Computed values

Zr5Te4 (I4/m); PET-OMat-S (machine-learned potential); mean atomic volume 25.4 Å³/atom [measured: volume 24.74 Å³/atom (293 K, diffraction)]